First-principles data

Task: estimate the r2SCAN result for Al3PAsSb [P3m1] (-1.5% biaxial strain in the (0001) plane).
Answer: lattice constant a 4.019 Å, lattice constant c 10.11 Å, density 3.623 g/cm³, mean distance to the nearest neighbour 2.441 Å, shortest distance from Al to its first shell of neighbours 2.375 Å and longest distance from Al to its first shell of neighbours 2.656 Å

Q: What does PBEsol give for MnFePd6 [P4/mmm]?
A: The density is 10.96 g/cm³, the mean distance to the nearest neighbour is 2.704 Å, the lattice constant a is 3.843 Å, the lattice constant c is 7.690 Å and the mean distance from the Pd site to its 12 nearest neighbours is 2.718 Å.

Task: estimate the PBEsol result for Hf₂TiVN₄ (hafnium titanium vanadium nitride) [P2/m].
Answer: density of states within about 0.2 eV of the Fermi level 0.420 states/eV per atom, spin polarisation near the Fermi level -5.97 % and largest spin moment on one atom 0.718 μB

Task: estimate the r2SCAN+rVV10 result for moncheite (PtTe₂) (+1% biaxial strain in the (10-10) plane).
Answer: density of states within about 0.2 eV of the Fermi level 0.402 states/eV per atom

Q: What does revPBE give for ordered Ba₀.₅Sr₀.₅ZrO₃ [Cmmm]?
A: The calculated band gap is 3.29 eV.

Q: What does rSCAN give for ε-CoSi?
A: The calculated band gap is 0.00 eV.

Task: estimate the WC result for intermetallic NiFe [R3̄m].
Answer: density of states within about 0.2 eV of the Fermi level 0.917 states/eV per atom, mean Fermi velocity 3.466 10⁵ m/s, spin polarisation near the Fermi level -54.70 % and largest spin moment on one atom 2.467 μB
In experiments on NiFe (alloy, Fm-3m), the ordered moment is 2.6 μB (for Fe, neutron diffuse scattering).

Q: What does PBE give for a two-dimensional (2D) nanosheet of ordered W₀.₅Mo₀.₅Se₂ (on the lattice of WMoS4)?
A: The ionization potential is 5.01 eV.

Q: What does PBE give for TiNbCu4Al2 [P4/mmm]?
A: The density is 6.649 g/cm³, the mean distance to the nearest neighbour is 2.614 Å, the lattice constant a is 4.273 Å, the lattice constant c is 6.139 Å and the mean distance from the Cu site to its 8 nearest neighbours is 2.631 Å.

Task: estimate the AM05 result for ordered LiTa₀.₅Nb₀.₅O₃ [R3̄].
Answer: calculated band gap 2.75 eV

Task: estimate the LDA result for hexagonal-diamond Ge [P63/mmc] (-2.4% biaxial strain in the (0001) plane).
Answer: volume 20.9 Å³ per atom
When unstrained Ge (Fd-3m) is measured, the volume is 22.64 Å³/atom (298 K, diffraction).

Q: What does r2SCAN+D3(BJ) give for CuAu-ordered GaAs₀.₅P₀.₅?
A: The hole mass (harmonic mean over directions) is 0.180 m_e.

Task: estimate the PBE result for ordered Ba₀.₅Ca₀.₅ZrO₃ [P4/mmm].
Answer: lattice constant a 4.187 Å, lattice constant c 8.370 Å, density 5.159 g/cm³, mean distance to the nearest neighbour 2.250 Å and shortest distance from Zr to another atom 2.044 Å

Q: What does PBE give for Ge3SiO8 [P2] (+3% shear strain between [001] and [010])?
A: The mean distance to the nearest neighbour is 1.842 Å, the shortest distance from O to its first shell of neighbours is 1.786 Å and the longest distance from O to its first shell of neighbours is 2.015 Å.

Task: estimate the LDA result for ordered In₀.₅Ga₁.₅O₃ [R3].
Answer: lattice constant a 5.090 Å, lattice constant c 13.56 Å, density 6.877 g/cm³, mean distance to the nearest neighbour 1.940 Å, shortest distance from O to its first shell of neighbours 1.914 Å and longest distance from O to its first shell of neighbours 2.248 Å

Q: What does GLLB-SC give for ordered In₀.₂₅Al₀.₇₅Sb [Amm2] (+1% uniaxial strain along [001])?
A: The calculated band gap is 1.27 eV.

Task: estimate the PET-OMat-S (machine-learned potential) result for Ga₅InAsSb₅ [Pmm2].
Answer: formation energy -0.15 eV per atom

Q: What does PBEsol give for NbAs₂ (niobium arsenide) [C2/m] (+0.5% uniaxial strain along [100])?
A: The longest distance from As to its first shell of neighbours is 3.055 Å and the mean transverse strain is -0.100 %.

Q: What does PBEsol give for Mg₅ZnSe₆ (magnesium zinc selenide) [Cmmm] (remark: doubtful)?
A: The mean electron effective mass is 0.18 electron masses.

Task: estimate the rVV10 result for cubic SrTiO3 [Pm-3m] (at 4.5 GPa).
Answer: volume 12.0 Å³ per atom
In experiments on SrTiO3 (Pm-3m) at ambient pressure, the volume is 11.91 Å³/atom (diffraction).

Task: estimate the PBE+D3(BJ) result for BiSb3Te6 [Pm] (-2% uniaxial strain along [010]).
Answer: volume 31.8 Å³ per atom

Q: What does TASK give for SiO2 [I41/amd]?
A: The calculated band gap is 8.25 eV.
When SiO2 (quartz, P3121) is measured, the band gap is 9.0 eV (approximate).

Task: estimate the LDA (VWN) result for NdOI [P4/nmm] (at 8 GPa).
Answer: calculated band gap 0.00 eV

Task: estimate the HSE06 result for Ca₃VSe₄ (calcium vanadium selenide) [Pm3̄m].
Answer: largest spin moment on one atom 2.694 μB

Task: estimate the MACE-MPA-0+D3(BJ) (machine-learned potential) result for bulk Janus 3R-MoSSe (+2% uniaxial strain along [11-20], other dimensions held).
Answer: energy relative to the unstrained cell 5.422 meV/atom and uniaxial stress, positive in tension 4.517 GPa

Task: estimate the LDA result for ordered PbZr₀.₅Ti₀.₅O₃ [Amm2] (+1% uniaxial strain along [100]).
Answer: longest distance from Zr to its first shell of neighbours 2.257 Å and mean transverse strain -0.331 %

Task: estimate the r2SCAN result for MgCd₂S₃ (magnesium cadmium sulfide) [P6₃mc] (+2% biaxial strain in the (10-10) plane).
Answer: energy relative to the unstrained cell 4.697 meV/atom and mean in-plane stress, positive in tension 1.642 GPa

Q: What does r2SCAN give for NaLa₂VO₆ (sodium lanthanum vanadium oxide) [C2/m]?
A: The largest spin moment on one atom is 0.000 μB.

Task: estimate the PBE+D3 result for In2SeS [R3m].
Answer: bulk modulus 28 GPa

Q: What does PBEsol give for LiZnPSe₄ [I4̄]?
A: The hole mass (harmonic mean over directions) is 0.707 m_e, the shear modulus (Hill average) is 11.45 GPa, the Young's modulus (Hill average) is 29.97 GPa, the elastic constant C11 is 41.55 GPa and the elastic constant C12 is 13.53 GPa.

Task: estimate the r2SCAN+D3(BJ) result for ordered WS₁.₂Se₀.₈ [Cm] (-1.6% biaxial strain in the (001) plane).
Answer: longest distance from W to its first shell of neighbours 2.541 Å and strain normal to the (001) plane 1.231 %

Q: What does HSE06 give for LuOH [Fddd] (at 9 GPa)?
A: The calculated band gap is 3.22 eV.